Computed values

AlPO<sub>3</sub>Se (space group P1) by DFT (PBEsol) -> shear sound speed (polycrystalline) 2.688 km s⁻¹, Θ<sub>D</sub> (elastic) 336.1 K
BaSrPb4Te6 (space group C2/m), -2.4% uniaxial strain along [010] by rev-vdW-DF2 -> atomic volume 37.2 A^3/atom
Bi<sub>2</sub>S<sub>3</sub> (space group P2<sub>1</sub>/m) by DFT (r2SCAN) -> atomic volume 29.4 A^3/atom; vs experiment: Bi2S3 (Pnma): volume = 25.35 Å³/atom (diffraction)
K<sub>2</sub>AlTlTe<sub>4</sub> (space group I-42m) by DFT (LDA) -> directionally averaged hole effective mass (harmonic mean) 0.593 m_0, G<sub>H</sub> 13.78 GPa, modulus of elasticity (Hill average) 34.70 GPa, maximum zone-centre vibrational frequency of the computational cell 290.3 cm⁻¹, alloy formation enthalpy from the I4/mcm parent compounds KTlTe<sub>2</sub> and KAlTe<sub>2</sub> 7.066 meV atom⁻¹, Poisson's ratio (Voigt–Reuss–Hill average) 0.259
BaZnBiF (space group P4/nmm) by DFT (r2SCAN) -> softest optical mode frequency at q = 0 (negative if unstable) 24.56 cm⁻¹
LiBeP (space group P4/nmm), uniaxial strain ε = +1.5% along [001] by HSE06@PBE -> calculated E<sub>gap</sub> 1.87 eV
Ca<sub>6</sub>HfSe<sub>7</sub>S (space group I4mm) by hybrid DFT (HSE06) (remark: doubtful: it includes the strain energy of another functional's geometry) -> alloy formation enthalpy from the Fm-3m parent compounds Ca<sub>6</sub>HfS<sub>8</sub> and Ca<sub>6</sub>HfSe<sub>8</sub> 3.224 meV atom⁻¹
BaAu<sub>2</sub>P<sub>4</sub> (space group Fddd) by hybrid DFT (HSE06) (remark: without LO-TO splitting) -> highest Γ-point phonon frequency 470 cm⁻¹
AgCu<sub>5</sub> (space group P4/mmm), at p = 20 GPa by rev-vdW-DF2 -> density of electronic states g(E) within roughly 0.2 eV on either side of the Fermi level 0.279 states/eV per atom
Ca<sub>2</sub>PdCuP<sub>2</sub> (space group P-6m2) by rVV10 -> E<sub>form</sub> -0.94 eV/atom
WMo<sub>2</sub>AlN<sub>4</sub> (space group P3m1) by hybrid DFT (HSE06) -> calculated E<sub>gap</sub> 0.00 eV
SrZn<sub>3</sub>S<sub>4</sub> (space group P4/mmm) by PET-OMAD-S (machine-learned potential) -> atomic volume 19.0 A^3/atom
Sr<sub>3</sub>MgN (space group Pm-3m) by DFT (r2SCAN) -> electron-phonon coupling constant λ 0.222, electron MFP at 300 K 8.128 nm
Hf<sub>2</sub>NbC<sub>3</sub> (space group P-3m1) by DFT (LDA) -> atomic volume 11.6 A^3/atom
Ba2SrCaO4 (space group P2/m), +5.4% shear strain between [100] and [010] by DD-r2SCANH -> calculated E<sub>gap</sub> 4.81 eV
Sr<sub>2</sub>SnBi<sub>2</sub> (space group Cmc2<sub>1</sub>) by DFT (r2SCAN) -> mass density 6.458 g/cc, average nearest-neighbour interatomic distance 3.156 Å, cell length a 4.635 Å, unit cell dimension b 21.93 Å, c 7.205 Å, mean distance between the tin site and the 4 closest atoms 3.108 Å
Ca<sub>2</sub>Al<sub>2</sub>Se<sub>5</sub> (space group P-3m1) by DFT (r2SCAN) (remark: doubtful: it includes the strain energy of another functional's geometry) -> E<sub>form</sub> -1.53 eV/atom
LaNiAl (space group P4/nmm) by optB88-vdW -> density of electronic states g(E) within roughly 0.2 eV on either side of the Fermi level 0.705 states/eV per atom
Li2ThGeSe4 (space group P2/m) by DFT (r2SCAN) -> E<sub>form</sub> -1.31 eV/atom
Ru3Rh (space group P63/mmc) by PET-OMat-S (machine-learned potential) -> E<sub>form</sub> 0.01 eV/atom
InSe (space group Pnnm) by PET-OMat-S (machine-learned potential) -> atomic volume 29.0 A^3/atom
Mo<sub>2</sub>SSe<sub>2</sub>Te (space group R3m), (0001) biaxial strain, ε = +1.2% by r2SCAN+D3(BJ) -> E(ε) − E(0) 3.995 meV atom⁻¹, direction-averaged in-plane stress σ<sub>ip</sub> (positive for tension) 2.519 GPa
SiO<sub>2</sub> (space group C2) by DD-r2SCANH -> calculated E<sub>gap</sub> 10.63 eV; vs experiment: SiO2 (phase not stated): band gap = 9.0 eV (300 K)
BiGaSeO6 (space group P312) by DFT (PBEsol) -> Θ<sub>D</sub> (elastic) 453.2 K
FeAl (space group Imma), at p = 6 GPa by TPSS (remark: doubtful: the cells may differ in a second way, such as a distortion that only some of them made, so their differences needn't come from the stated change) -> density of electronic states g(E) within roughly 0.2 eV on either side of the Fermi level 0.949 states/eV per atom, mean Fermi velocity ⟨v<sub>F</sub>⟩ 2.366 10⁵ m/s, spin polarization near the Fermi level -21.38 %, highest spin magnetic moment among all atomic sites 1.646 μB; vs experiment: FeAl (Pm-3m) at ambient pressure: ordered moment = 0 μB (for Fe)
Hg5SeTe4 (space group R3m) by DFT (PBEsol) -> softest optical mode frequency at q = 0 (negative if unstable) 15.86 cm⁻¹, average κ<sub>L</sub> at 300 K 1.381 W m⁻¹ K⁻¹, κ<sub>lat</sub> ⊥ c at 300 K 1.463 W m⁻¹ K⁻¹, directionally averaged lattice thermal conductivity at 300 K without isotope scattering 1.384 W m⁻¹ K⁻¹; vs experiment: HgTe0.8Se0.2 (alloy, zincblende, F-43m): thermal conductivity = 0.66 W/(m K) (polycrystal, 293 K, lattice part)
YCu<sub>3</sub>AgZn<sub>2</sub> (space group Fmm2) by AM05 -> density of electronic states g(E) within roughly 0.4 eV on either side of the Fermi level 0.426 states/eV per atom
Y<sub>2</sub>VAu<sub>3</sub> (space group R-3m) by hybrid DFT (HSE06) -> calculated E<sub>gap</sub> 0.00 eV
Au2CdI4 (space group I-42m) by LDA+SOC -> atomic volume 33.0 A^3/atom
Ta<sub>5</sub>Rh (space group P4/mmm), (001) biaxial strain, ε = -2% by PET-OMat-S (machine-learned potential) -> atomic volume 17.3 A^3/atom
In<sub>3</sub>GaAl<sub>2</sub>P<sub>4</sub>As<sub>2</sub> (space group Cm) by DFT (PBEsol) (remark: doubtful) -> mean clamped-ion dielectric constant 10.88, directionally averaged long-wavelength refractive index 3.298
NaBrCl<sub>2</sub> (space group P6<sub>3</sub>/mmc) by DFT (r2SCAN) -> E<sub>form</sub> -1.12 eV/atom